Simulation summary

When LiYbAg2Sb2 in P-3m1 (+3% biaxial strain in the (0001) plane) is calculated with hybrid DFT (HSE06), the mean density of states in a window of roughly ±0.2 eV centred on E_F is 0.325 states/eV per atom.
When BaNaAlF6 in P312 (at 1.5 GPa) is calculated with DFT (r2SCAN), the V/N is 14.9 Å^3/atom. In the lab, BaNaAlF6 (Pna21) at ambient pressure shows a volume of 13.93 Å³/atom (diffraction).
When Na₂PdBr₆ in No. 148 is calculated with DFT-LDA, the ΔH_f is -1.14 eV atom⁻¹.
We ran HSEsol on β-O in No. 166 (+1% biaxial strain in the (0001) plane) and found that its calculated energy gap is 4.23 eV.
When PuOs2Sn2 in I4/mmm is calculated with hybrid DFT (HSE06) (remark: doubtful: it relaxed to a cell whose proportions differ from the given one's by over 8%), the mean density of states in a window of roughly ±0.2 eV centred on E_F is 0.428 states/eV per atom, the spin polarization ratio near the Fermi energy is 7.67 % and the largest on-site spin moment is 5.097 μB.
When Ti2Co in I4/mcm is calculated with DFT (PBEsol), the mean density of states in a window of roughly ±0.2 eV centred on E_F is 1.358 states/eV per atom.
When Li₂InGaSSe₃ in No. 1 is calculated with PET-OMat-S (machine-learned potential), the V/N is 24.6 Å^3/atom.
When Pb₃ZnHg₂Te₆ in No. 65 is calculated with DFT-LDA, the mean density of states in a window of roughly ±0.4 eV centred on E_F is 0.354 states/eV per atom.
We ran DFT (r2SCAN) on Pb₂MgCdSn₂Se₆ in No. 5 (-1.5% biaxial strain in the (010) plane) and found that its calculated smallest valence-to-conduction band gap at the same k-point is 0.481 eV.
When TaNi₄ in No. 166 is calculated with hybrid DFT (HSE06), the mean density of states in a window of roughly ±0.2 eV centred on E_F is 0.422 states/eV per atom, the spin polarization ratio near the Fermi energy is -19.07 % and the largest on-site spin moment is 1.157 μB.
When Ag₂CuSn in No. 225 (at 4 GPa) is calculated with OFR2, the V/N is 16.5 Å^3/atom.
When BaCaPb in No. 62 (at 1 GPa) is calculated with hybrid DFT (HSE06), the calculated energy gap is 0.60 eV.